DFT results

| crystal | symmetry | case | theory | remark | result | expt. |
|---|---|---|---|---|---|---|
| TaMoCN | #156 | under biaxial strain of +1% in the (0001) plane | r²SCAN | - | a-axis lattice constant 2.965 Å; cell parameter along the c axis 22.89 Å; ρ 11.55 g/cm^3; nearest-neighbor distance averaged over all atoms 2.209 Å; shortest N–neighbor distance in the first coordination shell 2.181 Å; longest N–neighbour distance in the first coordination sphere 2.265 Å | - |
| Sr$_{2}$UZnO$_{6}$ | #225 | - | PBEsol | - | shear modulus (VRH average) 47.42 GPa; modulus of elasticity (Hill average) 126.7 GPa; elastic stiffness constant C$_{11}$ 198.7 GPa; elastic stiffness constant C$_{12}$ 93.33 GPa; elastic stiffness constant C$_{44}$ 44.20 GPa | - |
| PdAg | #59 | - | r²SCAN | - | average electron speed at the Fermi level 4.882 10⁵ m/s; shear modulus (VRH average) 46.37 GPa; modulus of elasticity (Hill average) 125.3 GPa; ν (Hill average) 0.351; longitudinal sound speed in the polycrystalline material 4.259 km s⁻¹; v$_{t}$ (polycrystal) 2.042 km s⁻¹ | - |
| Ba$_{2}$HfO$_{4}$ | #139 | - | PBEsol | - | average volume per atom 16 A^3/atom | - |
| BaSrRhH$_{5}$ | #44 | +2.4% uniaxial strain parallel to [100] | DD-PBE0 | - | computed band gap 0.9 eV | - |
| MnFe$_{2}$Si | #225 | under biaxial strain of -1.5% in the (001) plane | LDA | - | average volume per atom 10 A^3/atom | unstrained MnFe2Si (Fm-3m): volume = 10.92 Å³/atom (diffraction) |
| Be$_{4}$FeSn | #216 | - | HSE06 | - | computed band gap 0.7 eV | - |
| C38-type manganese aluminum germanide | - | +1% uniaxial strain parallel to [100] | r²SCAN | doubtful | energy difference ΔE with respect to the unstrained lattice 0.540 meV atom⁻¹; longitudinal stress in uniaxial tension (+) or compression (−) 1.244 GPa | - |